First-principles data

Q: What does SevenNet-0 (machine-learned potential) give for Al1 Mn3 (Fm-3m) (remark: not the ground state; without LO-TO splitting)?
A: The top zone-centre optical mode is 327 cm⁻¹.

Task: estimate the DFT-r2SCAN result for Hg3ZnSeTe3 (Pmm2) (+2.4% biaxial strain in the (001) plane) (remark: without LO-TO splitting).
Answer: top zone-centre optical mode 173 cm⁻¹

Task: estimate the PBE0+SOC result for Cd3Zn2S4Se (R3m) (remark: without LO-TO splitting).
Answer: top zone-centre optical mode 332 cm⁻¹

Q: What does PET-OMAD-S (machine-learned potential) give for Hf2AuB2 (Cmmm) (remark: without LO-TO splitting)?
A: The top zone-centre optical mode is 854 cm⁻¹.

Q: What does DFT-PBEsol give for Cd1 In2 N4 Sn1 (I-42m) (remark: without LO-TO splitting)?
A: The top zone-centre optical mode is 617 cm⁻¹.

As measured, unstrained AgGaSe2 (I-42d) has a highest zone-centre phonon of 252.1 cm⁻¹ (polarised infrared spectroscopy).
Task: estimate the PET-OMAD-S+D3(BJ) (machine-learned potential) result for chalcopyrite AgGaSe2 (uniaxial ε_[110] = +2.4%, ε_⊥ = 0) (remark: without LO-TO splitting).
Answer: top zone-centre optical mode 239 cm⁻¹

Q: What does DFT-r2SCAN give for Au2 Cu3 (I4/mmm) (at 3 GPa) (remark: without LO-TO splitting)?
A: The top zone-centre optical mode is 212 cm⁻¹.

Q: What does DFT-PBEsol give for Ca1 Fe2 Si2 (I4/mmm) (remark: without LO-TO splitting)?
A: The top zone-centre optical mode is 413 cm⁻¹.

Q: What does SevenNet-0 (machine-learned potential) give for FeZn (Pm-3m) (remark: without LO-TO splitting)?
A: The top zone-centre optical mode is 194 cm⁻¹.

Task: estimate the PET-MAD-S 1.6 (machine-learned potential) result for HfWCS (P-6m2) (remark: without LO-TO splitting).
Answer: top zone-centre optical mode 632 cm⁻¹

Q: What does DFT-PBEsol give for Ag2 Cd1 Te4 V1 (I-42m) (ε_[001] = -1%, uniaxial) (remark: without LO-TO splitting)?
A: The top zone-centre optical mode is 274 cm⁻¹.

Q: What does SG4 give for Ge2 O8 Ti1 Zr1 (Immm) (at 5 GPa) (remark: without LO-TO splitting)?
A: The top zone-centre optical mode is 833 cm⁻¹.

Task: estimate the DFT-r2SCAN result for Al1 N3 Sc1 Y1 (P3m1) (ε_[1-100] = +0.8%, uniaxial) (remark: without LO-TO splitting).
Answer: top zone-centre optical mode 679 cm⁻¹

Task: estimate the DFT-PBEsol result for Mg1 Ni2 Sc1 Y1 (I-4m2) (remark: without LO-TO splitting).
Answer: top zone-centre optical mode 340 cm⁻¹

Task: estimate the PET-OMat-S+D3(BJ) (machine-learned potential) result for Cl4 Pb1 (I-42m) (at 4.5 GPa) (remark: without LO-TO splitting).
Answer: top zone-centre optical mode 344 cm⁻¹

Q: What does SOGGA give for Ga3 In1 P2 Sb2 (R3m) (under +1.5% shear between [11-20] and [1-100]) (remark: without LO-TO splitting)?
A: The top zone-centre optical mode is 355 cm⁻¹.

Q: What does DFT-HSE06 give for B2 Mg1 O6 Si1 (R-3) (remark: without LO-TO splitting)?
A: The top zone-centre optical mode is 1286 cm⁻¹.

Q: What does DFT-r2SCAN give for Cu1 Ir1 Zr1 (Cmcm) (remark: without LO-TO splitting)?
A: The top zone-centre optical mode is 228 cm⁻¹.

Q: What does PET-MAD-S 1.6 (machine-learned potential) give for In2Ga2AsSb3 (P3m1) (remark: without LO-TO splitting)?
A: The top zone-centre optical mode is 225 cm⁻¹.

Q: What does DFT-HSE06 give for Al2 As1 Ga2 N3 (Cmm2) (remark: without LO-TO splitting)?
A: The top zone-centre optical mode is 589 cm⁻¹.

Task: estimate the r2SCAN+D3(BJ)-ATM result for Cd1 F2 H2 O2 Zn1 (Pm) (remark: without LO-TO splitting).
Answer: top zone-centre optical mode 3541 cm⁻¹

Q: What does DFT-HSE06 give for N6 P1 Ta1 Zn4 (Cm) (remark: without LO-TO splitting)?
A: The top zone-centre optical mode is 922 cm⁻¹.

Q: What does r2SCAN+D3(BJ) give for Pt2 Se6 Sn1 (P-3m1) (at 8 GPa) (remark: without LO-TO splitting)?
A: The top zone-centre optical mode is 262 cm⁻¹.

Task: estimate the DFT-HSE06 result for As1 Si1 (I4mm) (at the lattice parameters of GeAs) (remark: without LO-TO splitting).
Answer: top zone-centre optical mode 335 cm⁻¹